LDA predicts that trigonal Pt3 Se5 Te1 in P3m1, #156 has a density of states within about 0.4 eV of the Fermi energy of 0.327 states/eV per atom.
PBEsol predicts that a neutral Co-on-Ge antisite in YCo2Ge2 in I4/mmm (25-atom cell, from the pure elements) has an E_form of 1.92 eV.
PBEsol gives the NiAs-type aluminum arsenide(11-20) surface (slab thickness = 9.4 Å) a work function of 5.11 eV.
PBE gives N substituting for O (next to 1 Nb, 1 Pb and 1 Sc) in ScPb2NbO6 in Amm2 (16.7% N) (remark: doubtful: the moment doesn't fit the electron count, so bands are partly filled on this k-mesh) a net spin magnetization integrated over the cell of 0.810 μB and a maximum spin magnetic moment on a single atom of 0.399 μB.
HSE06 gives a sheet of germanium monosulfide an electron affinity of 3.10 eV.
r²SCAN+rVV10 gives Fe substituting for Mo in Nb2WMoS8 in Pmm2 (1 in 4) (remark: doubtful) a density of states within about 0.4 eV of the Fermi energy of 0.325 states/eV per atom.
PBE predicts that a neutral H interstitial in orthorhombic Ag1 Al1 in Pmmn, #59 (32-atom supercell at -1.2% (010) epitaxial strain) has a density of states within about 0.4 eV of the Fermi energy of 0.272 states/eV per atom.
PBEsol gives a neutral vacant O site (next to 3 In) in triclinic Al1 Ga1 In2 O6 in P1, #1 (supercell of 30 atoms) an average outward displacement of the defect's nearest neighbors of -0.311 angstrom and a maximum host-atom displacement Δr_max of 0.432 angstrom.
LDA gives monoclinic Mo1 S4 Se4 W3 in Pm, #6 a computed maximum gap around the Fermi energy of 0.753 eV and a computed electronic gap between occupied and empty levels of 0.753 eV.
LDA gives a sheet of monoclinic indium monoselenide (2 monolayers) a computed energy band gap of 1.41 eV. Experiment gives InSe (layered, R3m) a band gap of 1.25 eV (few layers, 300 K, photocurrent spectroscopy).
PBE predicts that the (100) surface of Rb4PCl in Pmn21 (8.0 Å film) has a VBM depth below vacuum of 0.83 eV.
revPBE predicts that the (10-10) surface of MgCdZnTe3 in P63mc (11.6 Å film) has a VBM depth below vacuum of 5.24 eV.
r2SCAN gives a sheet of HfSSe in P3m1 (3 layers) a computed Eg (direct) of 1.809 eV.
PBEsol predicts that the (010) surface of CoPtSi2 in Pmc21 (5.9 Å film) has a surface energy σ of 2.36 J/m^2.
WC gives neutral Ni on the Si site in cubic nickel disilicide in Fm-3m, #225 (supercell of 24 atoms) a density of states within about 0.4 eV of the Fermi energy of 0.302 states/eV per atom.
r2SCAN gives Al2NP in R3m a cell length a of 3.456 angstrom and a c of 17.37 angstrom.
EAM (force field) gives monoclinic Ag1 Co2 Cu4 in C2/m, #12 a V/N of 12.7 Å3/atom.
PBEsol gives orthorhombic Co4 Fe5 Ni1 in Cmmm, #65 a density of states within about 0.4 eV of the Fermi energy of 0.926 states/eV per atom, a spin polarization near EF of -65.62 % and a maximum spin magnetic moment on a single atom of 2.700 μB.
r2SCAN predicts that a (101) film of Ta2Si (about 10 Å thick) has a computed energy band gap of 0.00 eV.
PET-OMat-S (machine-learned potential) gives neutral Ge on the Si site (site 1 of 5) in triclinic Ge1 Si1 in P1, #1 (supercell size: 30 atoms, chemical potential limit: Ge-rich) an E_form of 0.06 eV.
r2SCAN predicts that the rhombohedral Ag4 Al1(10-11) surface in R-3m, #166 (slab thickness = 10.0 Å) has a mean NN distance of 2.751 angstrom, a distance between the top and bottom atomic planes of the slab of 9.141 angstrom and a shortest interatomic contact of 2.665 angstrom.
LDA gives a neutral vacant W site (next to 6 S) in trigonal S3 Se1 W2 in P3m1, #156 (24-atom supercell at +1% (0001) epitaxial strain) (remark: doubtful: the moment doesn't fit the electron count, so bands are partly filled on this k-mesh) a net spin magnetization integrated over the cell of 0.506 μB and a maximum spin magnetic moment on a single atom of 0.043 μB.
PBEsol predicts that the (010) surface of ZrAs2 in Pnma (5.5 Å film) has a density of states within about 0.2 eV of the Fermi energy of 0.481 states/eV per atom.
PBEsol gives a neutral vacant Te site (3-fold site) in a sheet of bismuth(III) telluride (supercell of 35 atoms) an electron affinity of 4.43 eV.
PBE predicts that the monoclinic Ni1 Pt1(100) surface in C2/m, #12 (slab thickness = 4.4 Å) has a density of states within about 0.2 eV of the Fermi energy of 1.799 states/eV per atom, a spin polarization near EF of -67.13 % and a maximum spin magnetic moment on a single atom of 0.915 μB.
PBEsol+D3(BJ) gives a sheet of rhombohedral Bi1 Sb1 Te3 in R3m, #160 (3 monolayers) a computed Eg (direct) of 0.362 eV.
PBE gives the rhombohedral As1 In2 P1(11-20) surface in R3m, #160 (slab thickness = 6.4 Å) a computed energy band gap of 0.64 eV.
PET-MAD-S 1.6 (machine-learned potential) gives rock-salt lithium bromide in Fm-3m, #225 a G_VRH of 18.67 GPa, a Hill-averaged Young's modulus of 45.73 GPa, a second-order elastic constant C11 of 49.34 GPa, a second-order elastic constant C12 of 16.82 GPa, a second-order elastic constant C44 of 20.48 GPa and a Poisson's ratio (Hill) of 0.225. As measured, it has a shear modulus of 15.06 GPa (rock salt, 295 K, Hill average of single-crystal elastic constants, ultrasonic pulse), a Young's modulus of 37.67 GPa (NaCl structure, polycrystal, 298 K, Voigt-Reuss-Hill average of single-crystal constants, from single-crystal elastic constants), a C11 of 39.4 GPa (rocksalt), a C12 of 18.8 GPa (single crystal, 298 K), a C44 of 19.1 GPa (single crystal, 298 K) and a Poisson's ratio of 0.259 (rock salt, 300 K, Hill average of single-crystal elastic constants, ultrasonic pulse).
HSE06 gives trigonal Ga1 In1 Se1 Te1 in P3m1, #156 a computed energy band gap of 0.84 eV.
PBEsol predicts that the (100) surface of TiNbGe2Si2 in C2 (6.4 Å film) (remark: doubtful: the k-mesh, or the interpolation on it, may be too coarse) has a density of states within about 0.2 eV of the Fermi energy of 0.560 states/eV per atom.
HSE06 gives the hexagonal tungsten disilicide(0001) surface in P6222, #180 (slab thickness = 11.0 Å) a work function of 4.39 eV. When WSi2 (I4/mmm) is measured, the work function is 4.62 eV.
PBE gives the trigonal Fe1 S2 Ti1(10-10) surface in P-3m1, #164 (slab thickness = 11.6 Å) a mean NN distance of 2.352 angstrom, a distance between the top and bottom atomic planes of the slab of 10.63 angstrom and a shortest interatomic contact of 2.239 angstrom.